Simulation summary

* Cd₂MgSSe₂ [P3̄m1]: PBE (remark: doubtful) mean electronic dielectric constant ε∞ 9.033, polarization-averaged long-wavelength refractive index 3.005
* SnMg₄N₄ [P4̄3m]: PBE (remark: doubtful) mean electronic dielectric constant ε∞ 8.135, polarization-averaged long-wavelength refractive index 2.852
* cubic ZnSe, biaxial ε∥ = -1%, (001) plane: PBE (remark: doubtful) mean electronic dielectric constant ε∞ 7.452, polarization-averaged long-wavelength refractive index 2.730 [measured: unstrained ZnSe (F-43m): electronic permittivity = 5.75 (286 K); unstrained ZnSe (cubic, F-43m): refractive index = 2.6 (single crystal, at 633 nm)]
* ZnCd₅S₆ [P3m1], biaxial ε∥ = +0.5%, (0001) plane: PBEsol (remark: doubtful) mean electronic dielectric constant ε∞ 6.252, polarization-averaged long-wavelength refractive index 2.500
* ordered Sc₀.₅In₀.₅N [Fd3̄m]: PBEsol mean electronic dielectric constant ε∞ 9.194, polarization-averaged long-wavelength refractive index 3.032, birefringence Δn (ne − no) 0.000
* MgSrCl₄ [Cmc2₁]: r2SCAN+D4 mean electronic dielectric constant ε∞ 2.781, polarization-averaged long-wavelength refractive index 1.668
* Al2SbAs [P-4m2]: PBE (remark: doubtful) mean electronic dielectric constant ε∞ 11.06, polarization-averaged long-wavelength refractive index 3.326
* cubic ZnS: PBEsol mean electronic dielectric constant ε∞ 6.063, polarization-averaged long-wavelength refractive index 2.462, birefringence Δn (ne − no) 0.000 [measured: electronic permittivity = 5.2 (sphalerite), refractive index = 2.4 (β); ZnS (wurtzite, P63mc): size of the birefringence = 0.02]
* GaYN₂ [P3m1], biaxial ε∥ = -1.2%, (0001) plane: r2SCAN mean electronic dielectric constant ε∞ 6.486
* ordered AlP₀.₂₅As₀.₇₅ [Pmm2]: PBEsol (remark: doubtful) mean electronic dielectric constant ε∞ 9.227, polarization-averaged long-wavelength refractive index 3.038
* PbCaF4 [R-3m]: PW91 mean electronic dielectric constant ε∞ 2.818, polarization-averaged long-wavelength refractive index 1.679, birefringence Δn (ne − no) -0.003
* 4H-SiC, -3% strain along [0001], no Poisson relaxation: PBE mean electronic dielectric constant ε∞ 7.018 [measured: unstrained SiC (4-layer polytype, P63mc): electronic permittivity = 6.56 (in the basal plane, long-wavelength limit of Cauchy fit to measured indices)]